With vdW-DF-cx, we obtain for o-Ni4B3 a unit-cell parameter a of 11.866 angstrom, a unit-cell edge length b of 2.989 angstrom and a length of lattice vector c of 6.525 angstrom. Experimentally, it has a = 11.954, b = 2.982, c = 6.568 Å (diffraction, on the paper's own axes).